Simulation summary

| compound | symmetry | case | measured | theory | remark | result |
|---|---|---|---|---|---|---|
| Li(H2SeO3)(HSeO3) | Pc | - | - | BLYP | it relaxed far from the starting structure | a-axis length 5.644 Å; b 9.352 Å; unit-cell edge length c 7.336 Å; interaxial angle β 123.25 ° |
| Sr2SnS3F2 | Pnma | - | volume = 20.79 Å³/atom (diffraction) | BEEF-vdW | - | volume 22.1 A^3/atom |
| rutile FeF2 | P42/mnm | - | bulk modulus = 99.6 GPa (rutile, isothermal, converted from adiabatic, ultrasonic) | r²SCAN+rVV10 | - | bulk modulus K 115 GPa |
| Tl2Ba2CaCu2O8 | I4/mmm | - | Debye temperature = 254 K (Tl-2212, polycrystal, calorimetric, low-temperature limit, low-temperature specific heat) | r²SCANh | - | Debye temperature TD 358 K |
| alpha-Bi2O3 | P2_1/c | - | a = 5.849, b = 8.166, c = 7.51 Å (monoclinic alpha, P21/c setting, on the paper's own axes) | vdW-DF-cx | - | a-axis length 5.873 Å; b 8.060 Å; unit-cell edge length c 7.428 Å; interaxial angle β 112.33 ° |
| YPtSb | F-43m | - | volume = 23.05 Å³/atom (diffraction) | HSE06 | - | volume 23.5 A^3/atom |
| A15 Cr3Ir | - | - | volume = 12.71 Å³/atom (diffraction) | RPBE | - | volume 13.1 A^3/atom |
| eulytite (Bi4Si3O12) | - | - | - | PBEsol | - | E_f -2.07 eV/atom |
| GdVO4 | I4_1/amd | - | - | vdW-DF-cx | - | elastic stiffness constant C33 302 GPa; elastic stiffness constant C44 42.7 GPa; elastic stiffness constant C66 13.0 GPa |
| trirutile CoTa2O6 | - | geometry: r2SCAN | - | HSE06 | on the structure from r²SCAN, of the electrons alone, at long wavelengths | refraction index 2.20; linear birefringence 0.0803 |
| Bi2O2Se | I4/mmm | - | static permittivity = 500 (single crystal, in the basal plane, infrared reflectivity fit) | r²SCAN | - | total (electronic + ionic) dielectric constant 680.0 |
| Be | P63/mmc | - | C33 = 336 GPa (hexagonal, single crystal, 298 K, adiabatic), C44 = 162.5 GPa (hcp, single crystal), C66 = 132.8 GPa (hexagonal, single crystal, 298 K) | revTPSS | - | elastic stiffness constant C33 388 GPa; elastic stiffness constant C44 169 GPa; elastic stiffness constant C66 145 GPa |
| tetragonal CsO2 | - | - | volume = 24.55 Å³/atom (diffraction) | PBE | - | volume 24.5 A^3/atom |
| double perovskite Sr2YTaO6 | - | - | - | r²SCAN+rVV10, corrected for spin-orbit coupling | - | E_f -3.53 eV/atom |
| Li2B4O7 | I4_1cd | - | - | r²SCANh, Reuss's bound, as under hydrostatic pressure | - | bulk modulus K 38 GPa |
| CsNbB2O6 | Pmn2_1 | - | a = 7.527, b = 3.988, c = 9.717 Å (diffraction, on the paper's own axes) | HSEsol | - | a-axis length 7.521 Å; b 3.956 Å; unit-cell edge length c 9.696 Å |
| YRh2 | Fd-3m | - | formation enthalpy = -196 kJ/mol, or -0.678 eV per atom (by direct-synthesis calorimetry) | revTPSS | - | E_f -0.69 eV/atom |
| dhcp La | P63/mmc | - | shear modulus = 14.9 GPa (dhcp), Young's modulus = 38 GPa (dhcp), Poisson's ratio = 0.28 (dhcp, 300 K) | BLYP | - | modulus of elasticity in shear (isotropic) 13.6 GPa; isotropic Young's modulus 34.5 GPa; aggregate Poisson's ratio 0.271; elastic stiffness constant C11 44.3 GPa; elastic stiffness constant C12 17.3 GPa; elastic stiffness constant C13 14.2 GPa |
| Hg3AsS4Cl | P6_3mc | - | - | optB86b-vdW | - | calculated min. direct gap 1.73 eV |
| rock-salt SrS | Fm-3m | - | volume = 27.26 Å³/atom (diffraction) | vdW-DF2 | - | volume 29.0 A^3/atom |
| rock-salt NaCl | Fm-3m | geometry: r2SCAN | band gap = 8.5 eV | HISS | - | calculated band gap 7.29 eV |
| C15 ZrMo2 | Fd-3m | - | shear modulus = 66.1 GPa (C15 Laves, polycrystal, corrected for porosity, sample contains 5% Mo, pulse-echo ultrasound) | PBEsol | - | modulus of elasticity in shear (isotropic) 60.0 GPa; isotropic Young's modulus 164 GPa; aggregate Poisson's ratio 0.365; elastic stiffness constant C11 271 GPa; elastic stiffness constant C12 168 GPa; elastic stiffness constant C13 168 GPa |
| A15 Cr3Si | - | - | C44 = 128.7 GPa (single crystal, ultrasonic wave speeds) | BEEF-vdW | - | elastic stiffness constant C33 484 GPa; elastic stiffness constant C44 142 GPa; elastic stiffness constant C66 142 GPa |
| scheelite-type CaMoO4 | - | - | bulk modulus = 80.17 GPa (tetragonal, single crystal, 298 K, Hill average of single-crystal constants, adiabatic, ultrasonic pulse) | PBE | - | bulk modulus K 73 GPa |
| NaBrO3 | P2_13 | - | - | revPBE | - | ion-clamped dielectric constant 2.50 |
| orthorhombic SrPbO3 | Pnma | - | volume = 14.54 Å³/atom (diffraction) | SCAN | - | volume 14.7 A^3/atom |
| β-MgMoO4 | C2/m | - | formation enthalpy = -1400 kJ/mol (298 K, Kubaschewski's thermochemical tables) | rev-vdW-DF2 | - | E_f -2.44 eV/atom |
| Th3P4-type La3Se4 | - | - | formation enthalpy = -1340 kJ/mol (298 K) | PBE | - | E_f -2.02 eV/atom |
| LuNiSi3 | Cmmm | - | - | r²SCAN | - | binding energy per atom relative to free atoms 5.27 eV/atom |
| blue vitriol (CuSO4·5H2O) | - | - | - | r²SCAN0 | - | calculated min. direct gap 6.02 eV |
| In6S7 | P21/m | - | volume = 22.86 Å³/atom (diffraction) | BLYP | - | volume 26.3 A^3/atom |
| SrGeO3 | Pm-3m | - | - | LAK | - | modulus of elasticity in shear (isotropic) 134 GPa; isotropic Young's modulus 323 GPa; aggregate Poisson's ratio 0.210; elastic stiffness constant C11 314 GPa; elastic stiffness constant C12 121 GPa; elastic stiffness constant C13 121 GPa |